Simulation summary

MACE-MPA-0 (machine-learned potential) gives cubic NbWCo4 (space group F-43m, cubic) (uniaxial [001] strain of +3%) an average volume per atom of 12.5 Å³/atom.

DFT-r2SCAN gives FeAl (space group Pm-3m) (+1.6% biaxial strain in the (001) plane) a magnetization M of 0.98 μ_B/atom.

DFT (LDA) predicts that hexagonal Zr2Fe3Ga (space group P63/mmc, hexagonal) (under biaxial strain of +2.4% in the (10-10) plane) has a magnetization M of 0.59 μ_B/atom.

r2SCAN+rVV10 predicts that trigonal MoWCrN3 (space group P3m1, trigonal) has a N(E) within ~0.2 eV of E_F of 0.700 states/eV per atom.

PBE+rVV10L gives tetragonal ordered Sr0.5Ca0.5MnO3 (space group P4/mmm, tetragonal) (remark: not the ground state; doubtful: it includes the strain energy of another functional's geometry) a formation energy per atom of -2.31 eV atom⁻¹.

MACE-MPA-0 (machine-learned potential) gives orthorhombic LiAuO (space group Fddd, orthorhombic) an average volume per atom of 13.2 Å³/atom.

PET-OMAD-S (machine-learned potential) gives fluorite-type LuH2 (space group Fm-3m, cubic) (under biaxial strain of +1.5% in the (110) plane) (remark: without LO-TO splitting) a highest phonon wavenumber at q = 0 (without LO–TO splitting) of 1245 cm⁻¹. Experimentally, unstrained LuH2 (Fm-3m) has a highest zone-centre phonon of 1200 cm⁻¹ (powder, Raman spectroscopy).

DFT-r2SCAN gives a two-dimensional structure of VAsCl (same cell size and shape as VAsBr) (remark: doubtful) a work function of 5.31 eV.